Calculated properties

formula, space group, case, method, remark, result, lab value
rhombohedral MgZn6S6Se, R3m, -, PET-OMat-S+D3(BJ) (machine-learned potential), -, arithmetic mean of the Voigt and Reuss shear moduli 29.32 GPa; Young's modulus E in the Hill approximation 77.34 GPa; elastic stiffness constant C11 119.4 GPa; elastic stiffness constant C12 50.55 GPa; elastic stiffness constant C13 42.89 GPa; elastic stiffness constant C33 129.7 GPa, -
cubic Cs6TeSO8F2, F-43m, -, hybrid DFT (HSE06), -, calculated bandgap 4.2 eV, -
hexagonal YLiO2, P6_3/mmc, -, HSE06+BSE, -, binding energy E_b of the lowest-energy direct exciton 0.654 eV; n at 589 nm including e–h interaction 1.893, -
HfPdCu, I4mm, -, WC, doubtful: it includes the strain energy of another functional's geometry, heat of formation -0.5 eV atom⁻¹, -
rhombohedral FeCo4Ga3, R-3m, -1% biaxial strain parallel to (0001), DFT (PBEsol), -, average volume per atom 11 Å^3/atom, -
trigonal BaCaCu2As2, P-3m1, -, PET-OMAD-S (machine-learned potential), -, B_0 61 GPa, -
orthorhombic gallium oxybromide, Pmmn, -, HSE06+D3(BJ), -, calculated minimum direct energy gap 4.194 eV, -
YFe2S6, P-31m, -, HSEsol, -, calculated bandgap 0.0 eV, -
orthorhombic SrHgGeSe4, Ama2, -, PET-OMat-S (machine-learned potential), -, average volume per atom 29 Å^3/atom, "volume = 27.61 Å³/atom (293 K, diffraction)"
Mo, Fm-3m, -, EAM (force field), doubtful: the cell is unstable against strain in DFT, B_0 134 GPa, Mo (Im-3m): bulk modulus = 260.7 GPa (ultrasonic interferometry)
BaHfV2O8, P-3m1, -, DFT (PBEsol), without LO-TO splitting, highest Γ-point phonon frequency 982 1/cm, -
cubic RuH3, Pm-3m, same cell size and shape as FeH3, rMS-RPBEl, -, calculated bandgap 0.0 eV, -